Calculated properties

## In₂Se₂S (I4₁md)
HSEsol results
computed band gap: 2.3 eV

## BaVO₃ (I4/mcm)
r2SCAN+U results
mean atomic volume: 12 A^3/atom

## Ca₃H₄Te (P4/mmm)
DFT (r2SCAN) results
ΔEf: -1.0 eV per atom

## Li7N2Cl (C2/c)
DFT (r2SCAN) results
mean atomic volume: 12 A^3/atom

## Tl2BaCl4 (I4/mmm)
r2SCAN+rVV10 results
magnetic moment: 0.0 Bohr magnetons per atom

## Cs₆Tl₂Pb₇ (P1)
DFT (r2SCAN) results
magnetic moment: 0.0 Bohr magnetons per atom

## NiCrF₆ (I4/m)
hybrid DFT (HSE06) results
computed band gap: 2.7 eV

## VOBr2 (C2/c)
a test of r2SCAN+U+rVV10's magnetic order (no splitting calculated) results
HSE06 mean altermagnetic band splitting: 0.000 eV

## La₃ThO₅N (Pm)
DFT (r2SCAN) results
ΔEf: -3.4 eV per atom

## AgMnTeO₆ (C2)
DFT (PBE) results
largest atom-resolved magnetic moment: 2.19 μB
saturation magnetisation μ_0M_s: 0.22 T
absolute spin polarisation at the Fermi level: 14 %
energy advantage of parallel spin alignment over the best alternative arrangement: 11 meV per magnetic atom

## Nb₅Ni₂Os₁₁ (Cmmm)
DFT (r2SCAN) results
mass per unit volume: 16.82 g/cm^3
cohesive energy (E_coh): 7.40 eV per atom
electronic density of states at the Fermi level N(EF): 0.877 per eV per atom

## Na2PtO3 (C2/c)
DFT (PBE) results
computed smallest valence-to-conduction band separation at the same k-point: 0.74 eV

## MnFeAsO₆ (P4̄2₁m)
DFT (r2SCAN) results
magnetic moment: 0.0 Bohr magnetons per atom

## LiMgFeH₇ (C222₁)
DFT (r2SCAN) results
mean atomic volume: 7 A^3/atom

## RbTl₃Br₂Cl₂ (R3̄m), gap: HSE06, wavelength: 589, thickness: 500
an independent-particle absorption spectrum (r2SCAN+rVV10, shifted to HSE06's gap) results
νd: 16.1

## SmN (Fm-3m)
DFT (PBE) results
remark: 4f moments left out
magnetic moment: 0.0 Bohr magnetons per atom
experiment: net moment 0.0175 μB/atom (roughly, with spin and orbital parts nearly cancelling)

## CsIrSe₂ (R3m)
DFT (PBE) results
mass per unit volume: 7.68 g/cm^3
energy relative to the most stable decomposition products: 39 meV atom⁻¹
cohesive energy (E_coh): 3.90 eV per atom

## NaCa₂Ru₂Si₂ (I4/mmm)
DFT (r2SCAN) results
shear modulus: 32 GPa
Young's modulus: 76 GPa

## VCl2 (Pbcn)
DFT (r2SCAN) results
mean atomic volume: 21 A^3/atom

## NaTlHfF6 (P4/nmm)
DFT (r2SCAN) results
mean atomic volume: 18 A^3/atom

## Sr2YbTaO6 (P21/c)
DFT (r2SCAN) results
largest atom-resolved magnetic moment: 0.94 μB
saturation magnetisation μ_0M_s: 0.00 T

## BiO2 (C2/c)
r2SCAN+D4 results
computed band gap: 1.7 eV
experiment: optical gap 2.0 eV (at an unstated temperature)

## Pb₂CdBr₆ (P3̄)
optB86b-vdW results
magnetic moment: 0.0 Bohr magnetons per atom

## Fe₃PdN (Pm3̄m)
r2SCAN+rVV10 results
mass per unit volume: 8.49 g/cm^3
energy relative to the most stable decomposition products: -42 meV atom⁻¹
cohesive energy (E_coh): 4.98 eV per atom
electronic density of states at the Fermi level N(EF): 0.65 per eV per atom

## Li₂(H₂PO₄)₂·H₂O (P1)
r2SCAN+D4 results
mass per unit volume: 2.09 g/cm^3
energy relative to the most stable decomposition products: 47 meV atom⁻¹

## SmCuS₂ (P2₁/c)
DFT (PBE) results
ΔEf: -1.4 eV per atom

## Cs₂GeAs₂ (Ibam)
r2SCAN+rVV10 results
mass per unit volume: 4.48 g/cm^3
cohesive energy (E_coh): 2.91 eV per atom

## Mg₄MnTe₄S (I4̄)
r2SCAN+rVV10 results
mass per unit volume: 3.79 g/cm^3
energy relative to the most stable decomposition products: 34 meV atom⁻¹
cohesive energy (E_coh): 3.42 eV per atom

## NH₄F-III
r2SCAN+rVV10 results
magnetic moment: 0.0 Bohr magnetons per atom

## NaGdO₂ (I4₁/amd)
DFT (r2SCAN) results
bulk modulus B: 100 GPa

## Cd₂AuScTe₄ (R3̄m)
HSE06, on r2SCAN's cells results
pressure coefficient of the HSE06 band gap: -84.6 meV per GPa

## Ca2CrOsO6 (P21/c)
r2SCAN+rVV10 results
computed band gap: 0.8 eV